## lanthanum palladium germanide La2Pd5Ge (I4mm)
r2SCAN results
ε1 at 633 nm: 1.5
imaginary part of the dielectric function at 633 nm: 18

## CaV4O4(PO4)4 (P-1)
r2SCAN+U shifted to the HSE06 gap results
theoretical onset energy in excess of the band gap Eg: 0.16 eV
threshold energy for direct absorption of 10 per micrometer: 3.33 eV
α at 589 nm (direct transitions only): 0.00 per μm
ideal solar cell efficiency for a 0.5 μm thick absorber with direct absorption only: 10.7 %

## lanthanum niobium platinum silicide La2NbPt3Si4 (P-4m2)
r2SCAN results
La 5d partial density of states at the Fermi level per eV per La atom: 0.34
La 4f partial density of states at the Fermi level per eV per La atom: 0.049
Nb 4d partial density of states at the Fermi level per eV per Nb atom: 1.46
Pt 5d partial density of states at the Fermi level per eV per Pt atom: 0.16
Si 3p partial density of states at the Fermi level per eV per Si atom: 0.17

## Cs3Tm2BiTe6 (C2/m)
r2SCAN+rVV10 results
mean Bader atomic volume of cesium: 39.9 Å³
mean Bader atomic volume of thulium: 16.9 Å³
mean Bader atomic volume of bismuth: 26.5 Å³
mean Bader atomic volume of tellurium: 47.5 Å³

## Ba2 F2 Po1 (I4/mmm)
HSE06 results
theoretical smallest direct gap: 2.89 eV
theoretical energy gap including spin-orbit interaction: 2.14 eV
theoretical direct band gap with SOC: 2.16 eV

## La3Ir2Ge4 (C2/m), 193Ir Mössbauer spectrum
r2SCAN results
Ir Mössbauer isomer shift with respect to iridium metal: 0.69 mm/s

## scandium rhodium gallium germanide Sc2Rh4GaGe (P4/mmm)
r2SCAN results
electronic DOS at the Fermi energy: 0.56 per eV per atom

## Ge1 O6 S2 (P21/c)
r2SCAN results
NN S–O separation: 1.55 angstrom
NN Ge–O separation: 1.88 angstrom

## Ba2Ca3Sn4 intermetallic (P21/c)
r2SCAN results
electronic DOS at the Fermi energy: 0.89 per eV per atom

## Sc8Fe2Au (C2/m)
r2SCAN results
number of 3d electrons per scandium atom in filled states: 1.9
EF-referenced center of mass of the occupied Sc 3d partial DOS: -1.35 eV
number of 3d electrons per iron atom in filled states: 6.9
EF-referenced center of mass of the occupied Fe 3d partial DOS: -2.01 eV
number of 5d electrons per gold atom in filled states: 9.5
EF-referenced center of mass of the occupied Au 5d partial DOS: -4.97 eV

## La3Pd4Zn4 intermetallic (Immm)
r2SCAN results
incompressibility: 86 GPa

## ScTiFeSi2 (C2/m)
r2SCAN results
E_form: -0.64 eV/atom

## As1 Hg1 P1 (P-1)
r2SCAN+rVV10 results
ε1 at 633 nm: 9.1
imaginary part of the dielectric function at 633 nm: 12

## Eu1 Li2 O4 Si1 (I-42m)
r2SCAN results
energy above the hull (EAH): 5 meV per atom
E_coh: 5.53 eV/atom
mass density: 4.84 g cm⁻³

## NaPd6InO8 (Pm-3)
r2SCAN results
Vzz(Na): 0.00 ×10²¹ V/m²
Vzz(In): 0.00 ×10²¹ V/m²
Vzz(O): -8.43 ×10²¹ V/m²
oxygen electric field gradient (EFG) asymmetry parameter: 0.00
O NQCC (absolute value): 5.22 MHz
frequency of the uppermost O NQR line: 1.57 MHz

## YScIn2 intermetallic (P4/mmm)
r2SCAN results
imaginary part of the interband dielectric function at 0.5 eV: 36
imaginary part of the interband dielectric function at 0.75 eV: 32
imaginary part of the interband dielectric function at 1 eV: 27
imaginary part of the interband dielectric function at 1.25 eV: 17
imaginary part of the interband dielectric function at 1.5 eV: 17
imaginary part of the interband dielectric function at 2 eV: 18

## Ce2 Cu2 O2 Se1 Te1 (P4mm)
r2SCAN results
magnetic moment per atom: 0.25 μB/atom

## LuCo6Ge6 (P6/mmm)
r2SCAN results
imaginary part of the interband dielectric function at 0.5 eV: 74
imaginary part of the interband dielectric function at 0.75 eV: 51
imaginary part of the interband dielectric function at 1 eV: 38
imaginary part of the interband dielectric function at 1.25 eV: 28
imaginary part of the interband dielectric function at 1.5 eV: 24
imaginary part of the interband dielectric function at 2 eV: 15

## LiScNiSi (F-43m)
r2SCAN results
average electron effective mass: 0.94 mₑ

## C-type AlP3O9
r2SCAN results
average volume per atom: 11.5 Å³ per atom
expt.: volume 11.39 Å³/atom (diffraction)

## rhodium zinc germanide Rh2ZnGe (Fm-3m)
r2SCAN results
number of 4p electrons per germanium atom in filled states: 2.9
EF-referenced center of mass of the occupied Ge 4p partial DOS: -5.23 eV

## Ti6MnCo5 (Immm)
r2SCAN results
electronic DOS at the Fermi energy: 0.55 per eV per atom

## cesium lithium cerium telluride CsLiCeTe3 (P21/m)
r2SCAN shifted to the HSE06 gap + spin-orbit coupling results
refractive index (589 nm, nearly ⊥ bc plane): 2.70
refractive index at 589 nm at 8° to the c axis: 2.87
n (E ∥ b, λ = 589 nm): 3.06

## Y2ScGa2 intermetallic (C2/m)
r2SCAN results
E_form: -0.60 eV/atom